Calculated properties

* BeSe, substitutional arsenic impurity at the selenium site in a sheet, 12.5% As doping: vdW-DF-cx calculated max. energy gap near E$_F$ 2.461 eV, calculated HOMO-LUMO gap 0.000 eV
* Ba$_2$LaSbO$_6$ [#12], substitutional bismuth impurity at the antimony site, 1/4 substitution: OFR2 calculated max. energy gap near E$_F$ 2.620 eV, calculated HOMO-LUMO gap 2.620 eV
* Cd$_4$S$_3$Te [#6], neutral missing cadmium atom (site 2 of 4), calculated in a cell of 32 atoms: DD-RSH-CAM (remark: doubtful: the moment doesn't fit the electron count, so bands are partly filled on this k-mesh) calculated max. energy gap near E$_F$ 1.403 eV, calculated HOMO-LUMO gap 0.000 eV, total magnetic moment per cell 1.25 μ_B, largest on-site spin moment 0.169 μ_B
* MgHgZn$_3$Te$_5$ [#8], neutral magnesium antisite on the zinc site (site 3 of 3), calculated in a cell of 30 atoms: sX-LDA calculated max. energy gap near E$_F$ 1.201 eV, calculated HOMO-LUMO gap 1.201 eV
* Zn$_2$BiSbO$_6$ [#148], neutral zinc antisite on the antimony site, calculated in a cell of 40 atoms: r2SCAN calculated max. energy gap near E$_F$ 2.038 eV, calculated HOMO-LUMO gap 0.000 eV
* Ga$_5$Al$_2$PAs$_6$ [#119], substitutional tellurium impurity at the arsenic site (site 2 of 3), 1/12 substitution: PBEsol calculated max. energy gap near E$_F$ 0.639 eV, calculated HOMO-LUMO gap 0.000 eV
* Ga$_4$Al$_2$P$_3$Sb$_3$ [#156], neutral gallium antisite on the aluminum site (next to 3 P and 1 Sb), calculated in a cell of 36 atoms: B3LYP calculated max. energy gap near E$_F$ 0.499 eV, calculated HOMO-LUMO gap 0.499 eV
* orthorhombic SiSe2 [Ibam], Ir substituting for Si, 1 in 12: HSE06+D3(BJ) (remark: doubtful) calculated max. energy gap near E$_F$ 1.150 eV [expt.: undoped SiSe2 (phase not stated): band gap = 2.4 eV]
* 2H-CuAlO2 [P63/mmc], Pb substituting for Al, 12.5% Pb: HSE06 (remark: doubtful) calculated max. energy gap near E$_F$ 0.626 eV, total magnetic moment per cell 0.500 μ_B, largest on-site spin moment 0.141 μ_B
* Bi$_3$SbTe$_6$ [#11], substitutional tin impurity at the bismuth site (site 2 of 3), 1/12 substitution: HSE06 calculated max. energy gap near E$_F$ 0.607 eV, calculated HOMO-LUMO gap 0.000 eV
* Ta$_2$O$_5$ [#59], substitutional chromium impurity at the tantalum site, 25% Cr doping: GW (G0W0 from r²SCAN) calculated max. energy gap near E$_F$ 2.358 eV, calculated HOMO-LUMO gap 2.358 eV [expt.: undoped Ta2O5 (Amm2): band gap = 4.0 eV (powder, diffuse reflectance)]
* Mg2NiO4 [Imma]: HSE06 calculated max. energy gap near E$_F$ 2.086 eV, calculated HOMO-LUMO gap 2.086 eV
* In2B25P27 [I-4m2], middle pair: GFN1-xTB (tight binding) calculated max. energy gap near E$_F$ 1.195 eV, calculated HOMO-LUMO gap 1.195 eV
* In$_4$AlP$_2$As$_3$ [#44], neutral arsenic antisite on the indium site (site 3 of 4), calculated in a cell of 30 atoms: RS-DDH calculated max. energy gap near E$_F$ 0.774 eV, calculated HOMO-LUMO gap 0.774 eV
* K$_4$CdCl$_6$ [#167], neutral missing potassium atom (8-fold site), calculated in a cell of 44 atoms: DD-RSH-CAM (remark: doubtful: the k-mesh, or the interpolation on it, may be too coarse) calculated max. energy gap near E$_F$ 6.434 eV, calculated HOMO-LUMO gap 1.129 eV
* delafossite YCuO$_2$ [#166], substitutional silicon impurity at the oxygen site, 12.5% Si doping: DD-r²SCANH calculated max. energy gap near E$_F$ 1.504 eV, calculated HOMO-LUMO gap 1.504 eV [expt.: undoped YCuO2 (phase not stated): optical gap = 3.5 eV]
* MgZnS$_2$ [#115], substitutional indium impurity at the zinc site, 1/8 substitution: DD-r²SCANH calculated max. energy gap near E$_F$ 2.672 eV, calculated HOMO-LUMO gap 1.110 eV, total magnetic moment per cell 1 μ_B, largest on-site spin moment 0.270 μ_B
* BaLaNO [#26]: HSE06 calculated max. energy gap near E$_F$ 2.099 eV, calculated HOMO-LUMO gap 2.099 eV
* β-ZnP2 [P21/c], In substituting for Zn (site 1 of 2), 1 in 8: LDA calculated max. energy gap near E$_F$ 0.602 eV, calculated HOMO-LUMO gap 0.000 eV [expt.: undoped ZnP2 (beta, monoclinic, P21/c): band gap = 1.6 eV (exciton optical spectroscopy)]
* Cd$_4$Zn$_4$S$_7$Se [#156]: WC calculated max. energy gap near E$_F$ 1.323 eV, calculated HOMO-LUMO gap 1.323 eV
* stannite-type Cu$_2$HgSiTe$_4$, substitutional gallium impurity at the mercury site, 1/5 substitution: HSE06 calculated max. energy gap near E$_F$ 0.614 eV, calculated HOMO-LUMO gap 0.000 eV
* Cd$_2$Hg$_3$Zn$_2$Te$_7$ [#8]: revPBE0 calculated max. energy gap near E$_F$ 1.202 eV, calculated HOMO-LUMO gap 1.202 eV
* RbSbTe$_2$ [#160], neutral antimony interstitial, calculated in a cell of 28 atoms: PBEsol calculated max. energy gap near E$_F$ 0.230 eV, calculated HOMO-LUMO gap 0.000 eV
* rhombohedral BaTiO$_3$ [#160]: GAM calculated max. energy gap near E$_F$ 2.573 eV, calculated HOMO-LUMO gap 2.573 eV [expt.: BaTiO3 (P4mm): band gap = 3.1 eV (undoped, approximate)]